crystal  symmetry  case  theory  result  measured
spinel CuRh2Se4  -  at 10 GPa  DFT (r2SCAN)  lattice constant a 10.03 Å; density 7.697 g/cm³; mean distance to the nearest neighbour 2.337 Å; shortest distance from Rh to its first shell of neighbours 2.439 Å; longest distance from Rh to its first shell of neighbours 2.439 Å; change in volume -7.771 %  CuRh2Se4 (cubic spinel, Fd-3m) at ambient pressure: a = 10.264 Å (300 K, powder XRD)
Na3WN3  Cc  +1.5% biaxial strain in the (010) plane  DFT (PBE)  lattice constant a 14.05 Å; lattice constant b 10.96 Å; lattice constant c 6.528 Å; density 4.380 g/cm³; mean distance to the nearest neighbour 2.109 Å; shortest distance from Na to its first shell of neighbours 2.367 Å  Na3WN3 (Cc): a = 13.81, b = 10.983, c = 6.395 Å (diffraction, on the paper's own axes)